compound, symmetry, system, experimental value, method, remark, computed smallest valence-to-conduction band gap at the same k-point [eV]
BiSbTe3, C2/m, "sheet, 2 layers", -, PBE+D3(BJ), -, 0.494
edgarbaileyite (Hg6Si2O7), -, -, -, HSEsol, -, 2.522
Sc2InGaN4, P21/m, -, -, DFT-HSE06, -, 2.610
trigonal AlYO3, P3m1, -, -, HSE06@PBE, -, 4.795
pyrite-type ZnSe2, Pa-3, "(110) surface, 9.0 Å film", -, DFT-HSE06, -, 1.885
CdZnO2, P3m1, "(11-20) surface, 5.2 Å film", -, HSE06@PBE, -, 2.469
HfZrO4, P21/m, "(001) surface, 7.1 Å film", -, HSE06@PBE, "doubtful: the cells may differ in a second way, such as a distortion that only some of them made, so their differences needn't come from the stated change", 5.531
ZnO, -, "(110) film, about 10 Å thick, with Cd for the outermost Zn", -, HSE06@PBE, -, 1.793
orthorhombic TiSiO4(1 0 0), Cmmm, film 12.6 angstroms in thickness, -, WC, -, 1.327
zinc-blende CdSe, F-43m, "(110) surface, 6.4 Å film", "bulk CdSe (zincblende, F-43m): band gap 1.7 eV (300 K)", DFT-PBEsol, -, 1.463
tetragonal PbSnO2, P4/nmm, "free-standing 2D crystal, 4L", -, DFT (LDA), -, 1.610
GaAl4P3Sb2, R3m, "(11-20) surface, 8.1 Å film", -, DFT-HSE06, -, 1.821
BaMgC2O6, R-3m, "(11-20) surface, 5.0 Å film", -, HSE06@PBE, -, 5.761
rhombohedral ScSbSeTe2, R3m, -, -, HSE03, -, 1.269
tetragonal Sc2AlN3, I4/mmm, -, -, PW91, -, 0.455
wurtzite CuCl(11-20), P63mc, film 5.6 angstroms in thickness, bulk CuCl (F-43m): band gap 3.4 eV (direct), RPBE, -, 2.224
layered hexagonal AlN, P63/mmc, "(0001) surface, 8.4 Å film", "AlN (F-43m): smallest direct gap 5.93 eV (film, spectroscopic ellipsometry)", DFT-PBEsol, -, 3.772
ScAlSb2, R3m, "(11-20) surface, 4.5 Å film", -, DFT-HSE06, "doubtful: the cells may differ in a second way, such as a distortion that only some of them made, so their differences needn't come from the stated change", 1.687
monoclinic BiInSe3, C2/m, "free-standing 2D crystal, 2L", -, HSE06@PBE, -, 0.905
rhombohedral SnHfO3, R-3, -, -, DFT-PBEsol, -, 3.124
Al3As2Sb, Imm2, "(100) surface, 8.3 Å film", -, DFT-HSE06, -, 1.951
Bi3SbTe6, Cm, "sheet, 2 layers", -, DFT-HSE06, -, 0.823
trigonal MgBeO2(11-20), P3m1, film 4.5 angstroms in thickness, -, DFT-PBEsol, -, 3.329
rock-salt MgS(0 0 1), -, film 12.9 angstroms in thickness, -, DFT (LDA), -, 2.969
tetragonal Bi2O2Se, I4/mmm, -, -, PBE+D3, -, 1.331
r-BN, R3m, "free-standing 2D crystal, 5L", "BN (hexagonal (layered), P63/mmc): smallest direct gap 6.42 eV (film, 300 K, photocurrent excitation spectroscopy)", HSE06@PBE, -, 5.526
orthorhombic SnHfS3, Pnma, -, -, DFT (LDA), -, 0.786
hexagonal MoSTe, P63mc, -, -, r2SCAN+rVV10, -, 1.450
rhombohedral Zn4SSe3, R3m, -, -, r2SCANh, -, 2.602
h-MgO(0001), -, film 6.3 angstroms in thickness, "bulk MgO (rock-salt, Fm-3m): band gap 7.8 eV (approximate)", DFT-r2SCAN, -, 4.134
orthorhombic In2TeSe, Pmn21, -, -, PBEsol+D3(BJ), -, 0.231
CdCl2, R-3m, "sheet, 2 layers", "bulk CdCl2 (R-3m): band gap 6.4 eV (single crystal, near-normal-incidence reflectance)", HSE06@PBE, -, 5.030